Computed values

Within DFT-PBEsol, hexagonal Nb3VS8 (P-6m2) is found to have a calculated band gap of 0.0 eV.
orthorhombic Fe5NiPt6 (Immm) was studied in DFT-PBEsol (remark: not the ground state), where its calculated band gap equals 0.0 eV.
Within MS0, CdRhCl6 (R-3) is found to have a calculated band gap of 0.0 eV.
Within DD-RSH-CAM, double perovskite LiBa2O6I is found to have a calculated band gap of 5.7 eV.
Within HSE06+D3(BJ), rhombohedral NpO2F2 (R-3m) (under uniaxial strain of +3% in the [11-20] direction) is found to have a calculated band gap of 3.4 eV.
Within r2SCAN+D3(BJ), monoclinic C2H8FN4O4P (Cc) (under uniaxial strain of -1% in the [001] direction) is found to have a calculated band gap of 5.6 eV.
Within DFT-HSE06, rhombohedral Hf3Mo2C2N3 (R3m) (at a pressure of 5 GPa) is found to have a calculated band gap of 0.0 eV.
Within DFT-HSE06, TiMoGe2Si2 (F222) is found to have a calculated band gap of 0.0 eV.
Within GLLB-SC, TiPtPb (F-43m) (on the lattice of HfPtPb) is found to have a calculated band gap of 0.9 eV.
Ga5NAs3Sb (Cm) (on the lattice of In5NAs3Sb) was studied in DFT-r2SCAN, where its calculated band gap equals 0.0 eV.
hexagonal TiCu2Al (P6_3/mmc) ((0001) biaxial strain, ε = -0.75%) was studied in revTPSS, where its calculated band gap equals 0.0 eV.
Within DFT-HSE06, monoclinic InAl5As5Sb (Cm) is found to have a calculated band gap of 1.7 eV.
Within PBEsol+SOC, monoclinic ordered Ba0.5Sr1.5LaO3 (C2) is found to have a calculated band gap of 0.0 eV.
Within HSE06+D3, Cu2BiSbS2Cl4 (Amm2) is found to have a calculated band gap of 1.4 eV.
tetragonal Ag5SbO4Se (P4/nmm) was studied in DFT-HSE06, where its calculated band gap equals 0.8 eV.
Within AM05, cubic BaCuTiH6 (F-43m) (fixed SrCuTiH6 cell) is found to have a calculated band gap of 0.0 eV.
Experimentally, unstrained SrTa2O6 (Pnma) has a band gap of 4.4 eV (powder, diffuse-reflection absorption spectroscopy). Within r2SCANh, trigonal SrTa2O6 (P-31m) ((10-10) biaxial strain, ε_∥ = +2.4%, ε_⊥ = 0) is found to have a calculated band gap of 5.7 eV.
trigonal CaBAsO5 (P3_121) was studied in DFT-r2SCAN, where its calculated band gap equals 3.9 eV.
Within DFT-PBEsol, B2 CoGa (Pm-3m) (under uniaxial strain of +2.4% in the [001] direction) is found to have a calculated band gap of 0.0 eV.
monoclinic LaY3Ge2Mo2O16 (C2) ((010) biaxial strain, ε = +1.5%) was studied in SCAN, where its calculated band gap equals 2.6 eV.
InB7P6As2 (P3m1) (-0.8% biaxial strain in the (0001) plane) was studied in rev-vdW-DF2, where its calculated band gap equals 0.0 eV.
In experiments on WSe2 (P-6m2), the optical gap is 1.74 eV (film, 1 layer, 12 K, micro-photoluminescence). hexagonal WSe2 (P-6m2) (at a pressure of 8 GPa) was studied in DD-r2SCANH, where its calculated band gap equals 1.5 eV.
rhombohedral In5GaAlN7 (R3m) was studied in DFT-HSE06, where its calculated band gap equals 1.7 eV.
Experimentally, unstrained Sn (I41/amd) has a band gap of 0 eV (a metal, no gap). beta-Sn (I4_1/amd) (+2.4% uniaxial deformation along [001], cell otherwise fixed) was studied in SG4, where its calculated band gap equals 0.0 eV.
Within HISS, tetragonal Zn3NbAu4 (P4/mmm) is found to have a calculated band gap of 0.0 eV.
Within DD-PBE0, hexagonal Hf2N2Se (P6_3/mmc) ((0001) biaxial strain, ε = -1.6%) is found to have a calculated band gap of 1.2 eV.
Within MVS, CsKCa2Sb2 (P4mm) is found to have a calculated band gap of 2.2 eV.
Within DFT-HSE06, orthorhombic Ag2InF5 (Cmcm) ((010) biaxial strain, ε = -0.5%) is found to have a calculated band gap of 2.9 eV.
Within DFT-HSE06, monoclinic Fe4Pt3Ni (C2/m) is found to have a calculated band gap of 0.0 eV.
Within rSCAN, Co4PdPt3 (P-6m2) is found to have a calculated band gap of 0.0 eV.
tetragonal RhPdNi2Si2 (P4mm) was studied in DFT (LDA), where its calculated band gap equals 0.0 eV.
Within DFT-HSE06, monoclinic TiAsO4F (C2/m) is found to have a calculated band gap of 4.8 eV.